Simulation summary

In experiments on Ba2YCu3O7 (Pmmm), the shear modulus is 63.09 GPa (powder, 0 K, ultrasonic pulse-echo) and the Young's modulus is 189 GPa (orthorhombic, 300 K, TSMG-textured, AFM force spectroscopy). When YBCO (Ba2YCu3O7) is calculated with r2SCAN+rVV10, the shear modulus μ is 69 GPa and the modulus of elasticity is 176 GPa.
We ran DFT (r2SCAN) on lanthanum bismuth oxide (LaBiO₄) [No. 15] and found that its K0 is 122 GPa.
We ran hybrid DFT (HSE06) on pyrochlore V₂Lu₂O₇ and found that its average volume per atom is 11 Å³ per atom.
We ran r2SCAN+rVV10 on intermetallic MgAu₂ [No. 139] and found that its a-axis plasma frequency is 7.90 eV, its intraband plasma frequency for b-axis polarisation is 7.90 eV, its plasma frequency for light polarized along c is 8.72 eV and its maximum plasma frequency over all directions is 8.72 eV.
We ran r2SCAN+rVV10 on ZrGeTe3 [Pnma] and found that its volumetric mass density is 5.71 g/cm^3, its decomposition energy ΔEd (compound minus competing phases) is 57 meV atom⁻¹ and its cohesion energy is 4.13 eV atom⁻¹.
When a (010)-oriented surface of potassium tin sulfide (K₂Sn₂S₅) [No. 15] is calculated with r2SCAN+rVV10, the γ_surf is 0.3 J/m².
When a sulvanite copper niobium selenide(100) slab [No. 215] is calculated with r2SCAN+rVV10, the ionization potential is 4.8 eV.
We ran DFT (r2SCAN) on potassium lead titanium oxide (K₂Pb₂Ti₂O₇) [No. 147] and found that its K0 is 38 GPa.
We ran DFT (r2SCAN) on a (100)-oriented surface of lithium copper zirconium telluride (LiCuZrTe₃) [No. 12] and found that its γ_surf is 0.2 J/m².
We ran hybrid DFT (HSE06) on sodium tantalum nitride (NaTaN₂) [No. 227] and found that its calculated minimum vertical gap between the valence and conduction bands is 0.95 eV.
When manganese aluminum silicide (Mn₆AlSi) [No. 12] is calculated with DFT (r2SCAN), the volumetric mass density is 6.02 g/cm^3, the decomposition energy ΔEd (compound minus competing phases) is 31 meV atom⁻¹, the cohesion energy is 3.66 eV atom⁻¹ and the density of states at the Fermi level is 0.51 per eV per atom.
We ran r2SCAN+rVV10 on chalcopyrite Ga₂SbAs and found that its κph,a (300 K, r2SCAN BTE) is 22.80 W m⁻¹ K⁻¹, its r2SCAN lattice thermal conductivity κL in the b direction at 300 K from the phonon Boltzmann equation is 22.80 W m⁻¹ K⁻¹, its κL,c(300 K) from DFT (r2SCAN) + phonon BTE is 20.05 W m⁻¹ K⁻¹, its Λ50 at 300 K (phonon BTE, r2SCAN) is 193.8 nm, its isotropic average of the lattice thermal conductivity tensor at 300 K without isotopic disorder (phonon Boltzmann equation, r2SCAN meta-GGA) is 22.26 W m⁻¹ K⁻¹ and its Γ_4ph/Γ_total of heat-carrying phonons at 300 K (r2SCAN, BTE) is 10.0 %.